Simulation summary

Formula, Symmetry, System, Method, Remark, Result, experiment
sodium thallium indium carbide (NaTlIn2C2), #187, "zinc substituting for thallium (Zn_Tl), 1 of 4 replaced", DFT (PBEsol), -, lattice parameter a 3.692 angstrom; lattice parameter c 9.935 angstrom; mean dopant–neighbour distance over the 18 closest atoms 3.542 angstrom; relative variation of the volume per atom -1.069 %, -
ordered Ba0.5Sr0.5TiO3, #99, -, DFT (PBE), -, lattice parameter a 5.603 angstrom; lattice parameter c 4.072 angstrom; crystal density 5.412 g/cc; avg. NN distance rNN 2.078 angstrom; mean separation ⟨d⟩ between titanium and its 6 closest neighbors 2.004 angstrom, -
manganese sulfide (MnS), #225, "iron substituting for manganese (Fe_Mn), 1 of 16 replaced", DFT (PBEsol), not the ground state, lattice parameter a 4.942 angstrom; mean dopant–neighbour distance over the 6 closest atoms 2.446 angstrom; relative variation of the volume per atom -0.429 %, -
C3 N3 Nb5 Ti1, #8, "oxygen substituting for carbon (O_C) (site 2 of 3), 16.7% O-doped", DFT (PBE), -, lattice parameter a 13.68 angstrom; lattice constant b 3.130 angstrom; lattice parameter c 6.294 angstrom; mean dopant–neighbour distance over the 6 closest atoms 2.340 angstrom; relative variation of the volume per atom 0.184 %, -
ruthenium boride (Ru7B3), #186, -, DFT (r2SCAN), -, lattice parameter a 7.468 angstrom; lattice parameter c 4.711 angstrom, "a = 7.465, c = 4.715 Å (D10_2 (Fe3Th7 type))"
monoclinic Ga2O3, -, -, DFT (PBEsol), -, lattice parameter a 12.26 angstrom; lattice constant b 3.046 angstrom; lattice parameter c 5.808 angstrom; crystal density 5.907 g/cc; avg. NN distance rNN 1.866 angstrom; angle between the a and c axes of the conventional cell 103.7 degrees, "a = 4.982, c = 13.433 Å (298 K, on the paper's own axes), density 5.9 g/cm³ (β)"
sodium iron arsenide (NaFeAs), #129, -, DFT (PBE), -, lattice parameter a 3.955 angstrom; lattice parameter c 6.978 angstrom, "a = 3.949, c = 7.04 Å (tetragonal, powder, diffraction)"
C11b WSi2, -, at a (001) biaxial strain of -2.4%, DFT (PBE), -, lattice parameter a 3.152 angstrom; lattice parameter c 7.937 angstrom, "unstrained WSi2 (tetragonal, I4/mmm): a = 3.21, c = 7.829 Å"